Calculated properties

| crystal | symmetry | theory | formation energy per atom [eV atom⁻¹] | experimental value |
|---|---|---|---|---|
| CaAl2SiO6 | P21/c, monoclinic | r2SCAN meta-GGA | -3.29 | CaAl2SiO6 (Ca-Al pyroxene, C2/c): formation enthalpy -3306.3 kJ/mol, or -3.4268 eV/atom (298.15 K) |
| germania | I4/m, tetragonal | r2SCAN meta-GGA | -1.77 | GeO2 (phase not stated): formation enthalpy -554.8 kJ/mol (298 K) |
| Mg6Cd4Ti8O9 | P-3m1, trigonal | r2SCAN meta-GGA | -1.96 | - |
| LiAgBeGeS4 | Pc | HSE06 hybrid DFT | -0.79 | - |
| Ba2CdTeO6 | I4/m, tetragonal | r2SCAN+rVV10 | -2.25 | - |
| Ti4GaAs | P-6m2, hexagonal | r2SCAN meta-GGA | -0.62 | - |
| IrSbSi22O48 | C2/m, monoclinic | r2SCAN0 | -2.78 | - |
| CuGeO3 | P21/c | r2SCAN+U | -1.41 | - |
| Gd2S3 | Pnma | r2SCAN meta-GGA | -2.36 | - |
| GdNbO4 | I41/amd | r2SCAN meta-GGA | -3.30 | - |
| SrSc3Mg2 | P-6m2, hexagonal | r2SCAN+rVV10 | 0.16 | - |
| lithium zirconate | Cmmm, orthorhombic | r2SCAN meta-GGA | -2.96 | Li2ZrO3 (C2/c): formation enthalpy -1777 kJ/mol (298.15 K, isoperibol solution calorimetry) |
| TiNi3 | P63/mmc | r2SCAN meta-GGA | -0.45 | TiNi3 (hexagonal, P63/mmc): formation enthalpy -139.3 kJ/mol, or -0.3609 eV/atom (298 K) |
| NaBi7Cu7RuO8Se8 | Pm, monoclinic | HSEsol | -0.74 | - |
| Sb4Te | P-3m1, trigonal | r2SCAN+D4 | 0.00 | - |
| SnP2S7 | C2, monoclinic | HSE06+D3 | -0.28 | - |
| RuPdAl2 | Pmma, orthorhombic | r2SCAN meta-GGA | -0.87 | - |
| ScNbGe | P4/nmm | r2SCAN meta-GGA | -0.72 | - |
| Ag14Hg6TcSi7O28 | C2, monoclinic | r2SCAN meta-GGA | -1.25 | - |
| La3AsTe3 | Pnma | r2SCAN+rVV10 | -1.78 | - |
| Sr8Ca8Y7Ru8O45(BO3) | P1, triclinic | r2SCAN meta-GGA | -2.67 | - |
| AcGe2 | I41/amd | r2SCAN meta-GGA | -0.71 | - |
| YRu5Al7 | Imm2 | DFT (PBEsol) | -0.48 | - |
| TaNbSb | P4/nmm, tetragonal | r2SCAN meta-GGA | -0.17 | - |
| CuBSe2 | C222, orthorhombic | r2SCAN+rVV10 | -0.15 | - |
| skutterudite cobalt triarsenide | Im-3, cubic | r2SCAN+rVV10 | -0.30 | - |
| LaNb3O9 | Pmma | DFT (PBEsol) | -2.93 | - |
| TiRh3In2 | Cmmm, orthorhombic | r2SCAN meta-GGA | -0.67 | - |
| Mg3Si2O5(OH)4 | P31m, trigonal | r2SCAN meta-GGA | -2.43 | Mg3Si2O5(OH)4 (serpentine): formation enthalpy -1043 kcal/mol (298 K) |
| Cs2MgO2 | Ibam, orthorhombic | HSE06 hybrid DFT | -1.61 | - |
| GaRhV2O8 | C2/m, monoclinic | r2SCAN+U | -2.03 | - |
| CuPt-ordered InGaAs2 | R3m | r2SCAN+rVV10 | -0.36 | - |